Computed values

Sc$_{2}$AlMoO$_{6}$ [R3, no. 146] was studied in r2SCAN+U, where its incompressibility equals 205 GPa. Within r2SCAN+U, NiCr$_{2}$Ti$_{3}$(PO$_{4}$)$_{6}$ [P1, no. 1] is found to have an incompressibility of 128 GPa. Within DFT (r2SCAN), tantalum(IV) oxide [I4$_{1}$/a, no. 88] is found to have an incompressibility of 264 GPa. cupric selenate [Pnma, no. 62] was studied in DFT (r2SCAN), where its incompressibility equals 62 GPa. Within DFT (r2SCAN), Nb$_{5}$Ge$_{3}$ [I4/mcm, no. 140] is found to have an incompressibility of 190 GPa. Ag$_{2}$(NH$_{3}$)(N$_{5}$)$_{2}$ [P2$_{1}$/c, no. 14] was studied in DFT (r2SCAN), where its incompressibility equals 23 GPa. Within DFT (r2SCAN), monazite-type lanthanum orthovanadate is found to have an incompressibility of 105 GPa. Experiment gives it a bulk modulus of 99 GPa (equation of state). Within DFT (r2SCAN), Ca$_{2}$RuIrSn$_{4}$ [Amm2, no. 38] is found to have an incompressibility of 81 GPa. Within r2SCAN+U, CaNi$_{2}$O$_{4}$ [P$\bar{1}$, no. 2] is found to have an incompressibility of 120 GPa. Within DFT (r2SCAN), La3AlTiS7 [P63] is found to have an incompressibility of 59 GPa. scheelite scandium orthovanadate was studied in DFT (r2SCAN), where its incompressibility equals 174 GPa. When ScVO4 (zircon, I41/amd) is measured, the bulk modulus is 178 GPa (300 K, high-pressure powder XRD). GdTa$_{7}$O$_{19}$ [P$\bar{6}$c2, no. 188] was studied in DFT (r2SCAN), where its incompressibility equals 202 GPa. Within DFT (r2SCAN), Sr$_{2}$CoN$_{2}$ [I4/mmm, no. 139] is found to have an incompressibility of 76 GPa. CaAg$_{2}$In$_{2}$ [C2/m, no. 12] was studied in DFT (r2SCAN), where its incompressibility equals 53 GPa. Within DFT (r2SCAN), Ca$_{2}$Ni$_{4}$AlSi$_{3}$ [P$\bar{4}$m2, no. 115] is found to have an incompressibility of 116 GPa. GaSiAsSe [P3m1] was studied in r2SCAN+rVV10, where its incompressibility equals 34 GPa. Mg15Mn [P-6m2] was studied in DFT (r2SCAN), where its incompressibility equals 41 GPa. Within DFT (r2SCAN), Mg$_{2}$Pd$_{3}$Pt$_{3}$ [Pmmm, no. 47] is found to have an incompressibility of 172 GPa. Pd$_{6}$AuSn [C2/m, no. 12] was studied in DFT (r2SCAN), where its incompressibility equals 172 GPa. CaMg$_{2}$Ag$_{3}$ [P4/mmm, no. 123] was studied in DFT (r2SCAN), where its incompressibility equals 57 GPa. La$_{3}$CuGeS$_{7}$ [P6$_{3}$, no. 173] was studied in DFT (r2SCAN), where its incompressibility equals 64 GPa. BaAg$_{2}$In [P6$_{3}$/mmc, no. 194] was studied in DFT (r2SCAN), where its incompressibility equals 40 GPa. Within r2SCAN+rVV10, PN$_{4}$H$_{8}$Cl [Pbcn, no. 60] is found to have an incompressibility of 18 GPa. Within r2SCAN+U, LiFeGe$_{2}$O$_{6}$ [C2/c, no. 15] is found to have an incompressibility of 92 GPa. Cs$_{3}$Ga$_{2}$F$_{9}$ [P6$_{3}$/mmc, no. 194] was studied in DFT (r2SCAN), where its incompressibility equals 25 GPa. CaAlGe$_{2}$ [P$\bar{3}$m1, no. 164] was studied in DFT (r2SCAN), where its incompressibility equals 60 GPa. Sc$_{6}$Ag$_{5}$Ga [Cmmm, no. 65] was studied in DFT (r2SCAN), where its incompressibility equals 89 GPa. KLi$_{6}$UO$_{6}$ [R$\bar{3}$m, no. 166] was studied in r2SCAN+U, where its incompressibility equals 91 GPa. NbMnNi$_{2}$ [P4/mmm, no. 123] was studied in DFT (r2SCAN), where its incompressibility equals 178 GPa. Within DFT (r2SCAN), Y$_{3}$CoNi$_{8}$ [R$\bar{3}$m, no. 166] is found to have an incompressibility of 137 GPa. M′-type samarium orthotantalate was studied in DFT (r2SCAN), where its incompressibility equals 163 GPa. BaIr(PO4)2 [C2/m] was studied in DFT (r2SCAN), where its incompressibility equals 74 GPa.